Calculated properties

AM05 run on CoCu₃Al₆ (P3m1, trigonal) finished: volume per atom = 14.1 Å3/atom
r2SCAN+rVV10 run on 6R-tantalum diselenide, (0001) in-plane biaxial strain of -1% finished: volume per atom = 21.7 Å3/atom; vs lab value: unstrained TaSe2 (P63/mmc): volume 21.58 Å³/atom (diffraction)
PET-MAD-S 1.6 (machine-learned potential) run on SrPd₂In (Pmma, orthorhombic), (001) in-plane biaxial strain of +1% finished: volume per atom = 23.1 Å3/atom
MACE-MPA-0 (machine-learned potential) run on USn (I4₁/amd, tetragonal) finished: volume per atom = 24.7 Å3/atom
HSE run on HMgOF (Pmn2₁, orthorhombic) finished: volume per atom = 8.8 Å3/atom; vs lab value: HMgOF (Pnma): volume 9.10 Å³/atom (diffraction)
GGA-PBEsol run on Ag2CoSnS4 (I-4) finished: volume per atom = 21.4 Å3/atom
vdW-DF3-opt2 run on CaGeTe₂ (Fd3̄m, cubic) finished: volume per atom = 29.5 Å3/atom
HSE run on B₇As₃Sb₄ (R3, rhombohedral), (0001) in-plane biaxial strain of -1.2% finished: volume per atom = 15.6 Å3/atom
HSE run on BaHfAsPO₈ (Cm, monoclinic), (100) in-plane biaxial strain of +2.4% finished: volume per atom = 16.0 Å3/atom
MACE-MPA-0 (machine-learned potential) run on Pb₄CdS₄Te (I4/m, tetragonal) finished: volume per atom = 27.8 Å3/atom
r²SCAN run on Mg₄Pt₂GaPb (P6̄m2, hexagonal) finished: volume per atom = 19.2 Å3/atom
GGA-PBEsol run on Ti₄BC (Imma, orthorhombic), pressurized to 8 GPa finished: volume per atom = 12.9 Å3/atom
MS-B86bl run on Cr₂FeCo₉N₃ (P3̄m1, trigonal) finished: volume per atom = 10.5 Å3/atom
HSEsol run on Ti₃MoRu₃Co (P4mm, tetragonal), (100) in-plane biaxial strain of +2% (remark: doubtful) finished: volume per atom = 14.2 Å3/atom
PET-MAD-S 1.6 (machine-learned potential) run on delta-molybdenum mononitride (P6₃mc, hexagonal), pressurized to 5 GPa finished: volume per atom = 9.9 Å3/atom; vs lab value: MoN (P63mc) at ambient pressure: volume 10.01 Å³/atom (diffraction)
HSE run on CaRh₃Ge₂ (P6/mmm, hexagonal), -1% strain applied along the [0001] axis finished: volume per atom = 17.0 Å3/atom
optB88-vdW run on TiRu₂Si (Fm3̄m, cubic), +1% strain applied along the [110] axis finished: volume per atom = 13.7 Å3/atom
r²SCAN run on Sc₂In₃Ga₂N₇ (I4mm, tetragonal), pressurized to 2 GPa finished: volume per atom = 11.4 Å3/atom
GGA-PBEsol run on NiRu₇ (P6̄m2, hexagonal), (101̄0) in-plane biaxial strain of -1.5% finished: volume per atom = 12.8 Å3/atom
MS1 run on Pd2NiIn (P4/mmm) finished: volume per atom = 14.8 Å3/atom
GGA-PBEsol run on GaAlAs2 (Pmm2) finished: volume per atom = 22.8 Å3/atom
GGA-PBEsol run on AgNi₈In₃ (R3m, rhombohedral), pressurized to 7.5 GPa finished: volume per atom = 12.6 Å3/atom
PET-MAD-S 1.6+D3(BJ) (machine-learned potential) run on Ca₅MgTe₅S (Cm, monoclinic) finished: volume per atom = 29.3 Å3/atom
GGA-PBEsol run on rock-salt indium arsenide, pressurized to 2 GPa finished: volume per atom = 22.0 Å3/atom; vs lab value: InAs (F-43m) at ambient pressure: volume 27.79 Å³/atom (diffraction)
LDA run on In₂BiS (R3̄m, rhombohedral) finished: volume per atom = 25.3 Å3/atom
SevenNet-0 (machine-learned potential) run on Cd₄ScAlO₇ (P6₃/mmc, hexagonal) finished: volume per atom = 14.4 Å3/atom
HSE run on RuNi₂Si₄ (R3̄m, rhombohedral) finished: volume per atom = 13.2 Å3/atom
SevenNet-0 (machine-learned potential) run on scheelite-type yttrium orthovanadate, -3% strain applied along the [001] axis finished: volume per atom = 12.1 Å3/atom; vs lab value: unstrained YVO4 (I41/amd): volume 13.28 Å³/atom (diffraction)
HSE run on tin ditelluride (SnTe₂) (Pa3̄, cubic), (111) in-plane biaxial strain of +3% finished: volume per atom = 36.9 Å3/atom
HSE run on Sc₃Ru₂Ga (P4/mmm, tetragonal), (001) in-plane biaxial strain of -1% finished: volume per atom = 16.9 Å3/atom
PET-OMAD-S (machine-learned potential) run on Li3PO4 (Pnma), +1% biaxial strain in the (010) plane finished: volume per atom = 10.0 Å3/atom; vs lab value: unstrained Li3PO4 (Pnma): volume 9.93 Å³/atom (diffraction)
PET-OMat-S (machine-learned potential) run on lutetium dicarbide (LuC₂) (C2/m, monoclinic) finished: volume per atom = 12.3 Å3/atom